With SCAN+rVV10, we obtain for an isolated sheet of GeBiSbSe4 (remark: doubtful: it includes the strain energy of another functional's geometry) a ΔEf of -0.19 eV/atom.

With MS2, we obtain for Zr3PtNiAgAl3 [P-6] (remark: doubtful: it includes the strain energy of another functional's geometry) a ΔEf of -0.68 eV/atom.

Calculations on MgZn6S7 [R3m] with PBEsol yield a ΔEf of -0.89 eV/atom.

Calculations on CsBe4P3 [P4/mmm] with mBEEF yield a ΔEf of -0.46 eV/atom.

With PBEsol+D3(BJ), we obtain for Li2HPSe4 [P1] (remark: doubtful: it includes the strain energy of another functional's geometry) a ΔEf of -0.44 eV/atom.

Calculations on Y2Ni3TlGe4 [P-4m2] with BEEF-vdW (remark: doubtful: it includes the strain energy of another functional's geometry) yield a ΔEf of -0.42 eV/atom.

With SOGGA, we obtain for Cd5ZnSe4Te2 [P3m1] a ΔEf of -0.43 eV/atom.

With HSE06, we obtain for Cs3ClBr2 [P-3m1] a ΔEf of -2.01 eV/atom.

With RPA@r2SCAN, we obtain for Ti2Mo3 [R-3m] a ΔEf of -0.11 eV/atom.

With r²SCAN, we obtain for Sc4PtAu2Ga [R-3m] a ΔEf of -0.95 eV/atom.

With TPSS, we obtain for scheelite-type barium tungstate [I4_1/a] (remark: doubtful: it includes the strain energy of another functional's geometry) a ΔEf of -2.60 eV/atom. Measurements on it find a formation enthalpy of -407 kcal/mol (298 K).

Calculations on InScBrI3 [P1] with r2SCAN+rVV10 yield a ΔEf of -1.36 eV/atom.

Calculations on Cs2CeI6 [Fm-3m] with PBEsol yield a ΔEf of -1.57 eV/atom.

Calculations on LaTiAl2O6 [P4/mmm] with SCAN (remark: doubtful: it includes the strain energy of another functional's geometry) yield a ΔEf of -3.18 eV/atom.

With PBEsol, we obtain for AgAlS2O8 [C2/m] a ΔEf of -1.61 eV/atom.

Calculations on Mo2SSe3 [P3m1] with RPA@r2SCAN yield a ΔEf of -0.82 eV/atom.

Calculations on TlIF6 [R-3m] with LDA (remark: doubtful: it includes the strain energy of another functional's geometry) yield a ΔEf of -1.73 eV/atom.

Calculations on ScYAsSb [R3m] with OFR2 yield a ΔEf of -1.37 eV/atom.

Calculations on Pb3HfTi2O9 [Pm] with r²SCAN yield a ΔEf of -2.67 eV/atom.

With HSE06, we obtain for In3AuSb4 [P4/mmm] (remark: doubtful: it includes the strain energy of another functional's geometry) a ΔEf of 0.00 eV/atom.

With MACE-MPA-0 (machine-learned potential), we obtain for Al3AuO6 [P-1] a ΔEf of -2.32 eV/atom.

With PBEsol, we obtain for CsReF6 [R-3] a ΔEf of -2.41 eV/atom.

With rev-vdW-DF2, we obtain for Re3S3Se2Te [Cm] a ΔEf of -0.25 eV/atom.

Calculations on Co2Ga2Ge [P-3m1] with r²SCAN yield a ΔEf of -0.18 eV/atom.

Calculations on ZrIr2Pt [P4/mmm] with OFR2 yield a ΔEf of -0.86 eV/atom.

With rev-vdW-DF2, we obtain for SiSeS [Pm] (remark: doubtful: it relaxed to a cell whose proportions differ from the given one's by over 8%) a ΔEf of -0.55 eV/atom.

Calculations on SrMgIn2Ga2 [P-3m1] with LDA (remark: doubtful: it includes the strain energy of another functional's geometry) yield a ΔEf of -0.30 eV/atom.

Calculations on Hf3Zr3RuSb2 [P-62m] with PBEsol yield a ΔEf of -0.61 eV/atom.

With LDA, we obtain for fluorite-type silica a ΔEf of -2.00 eV/atom. As measured, SiO2 (P3221) has a formation enthalpy of -910.6 kJ/mol (298.15 K, CODATA key value).

Calculations on Ba3Te2O9 [R-3m] with r²SCAN yield a ΔEf of -2.17 eV/atom.

Calculations on Zr2Mo3Ni [R-3m] with r2SCAN+rVV10 yield a ΔEf of -0.13 eV/atom.

With PET-MAD-S 1.6 (machine-learned potential), we obtain for CdZn2HgTe4 [I-4] a ΔEf of -0.49 eV/atom.